Simulation summary

At the PBE level, Na$_2$HgI$_4$ in I$\bar{4}$ (-2% biaxial strain in the (001) plane) shows a mean electron mass of 0.69 electron masses.

According to r2SCAN, Zr$_5$Al$_2$C$_3$ in R$\bar{3}$m has an energy of formation of -0.85 eV per atom.

At the rVV10 level, ordered W$_{0.25}$Mo$_{0.75}$O$_3$ in Pm (-2.4% biaxial strain in the (001) plane) shows a lattice constant a of 3.813 Å, a lattice constant b of 3.641 Å, a density of 5.385 g/cm³, a mean distance to the nearest neighbour of 1.779 Å, a shortest distance from Mo to its first shell of neighbours of 1.688 Å and a longest distance from Mo to its first shell of neighbours of 2.076 Å.

According to Stillinger-Weber (force field), wurtzite cadmium(II) selenide in P6$_3$mc has a volume of 27.7 Å³ per atom. Measurements on it find a volume of 28.05 Å³/atom (diffraction).

According to AM05, B20 RuGe in P213 (+1.5% biaxial strain in the (001) plane) (remark: doubtful: the gap is so narrow that the bands may be crossed or inverted) has a calculated band gap of 0.02 eV. As measured, unstrained RuGe (B20 cubic, P213) has a band gap of 0.15 eV (ceramic, electrical resistivity).

According to PBE, CdCu3O4 in P3m1 has a volume of 12.9 Å³ per atom.

According to HSE06@PBE, ordered KCl$_{0.25}$Br$_{0.75}$ in Cmmm (on the lattice of Tl4ClBr3) has a calculated band gap of 5.02 eV.

At the PET-OMAD-S (machine-learned potential) level, CdSiN$_2$ in P$\bar{6}$m2 (remark: doubtful: it includes the strain energy of another functional's geometry) shows an energy of formation of 0.92 eV per atom.